Computed values

At the DFT (PBEsol) level, the (11-20) face of CdCuSe2 [R3m] (6.0 Å slab) shows a mean nearest-neighbor separation of 2.389 Å, an extent of the slab's atomic coordinates along the surface normal of 4.789 Å and a minimum interatomic distance of 2.299 Å.

According to DFT (r2SCAN), a neutral Cd monovacancy (site 3 of 4) in Cd4SSe3 [P3m1] (simulation box of 32 atoms) has a calculated largest eigenvalue gap in the neighborhood of the Fermi level of 1.218 eV and a calculated E_gap (HOMO-LUMO) of 0.000 eV.

According to DFT (PBEsol), the (001) face of MnAs [Pnma] (6.0 Å slab) has a mean density of states in a window of roughly ±0.2 eV centred on EF of 0.774 states/eV per atom, a DOS spin polarization near EF of -30.49 % and a largest local spin magnetic moment μ_spin of 2.746 μ_B.

According to DFT (r2SCAN), the (110) face of cubic ZnS (3.9 Å slab) has a valence band maximum below the vacuum level of 6.40 eV. As measured, it has an ionisation energy of 7.5 eV ((110) face, photoemission).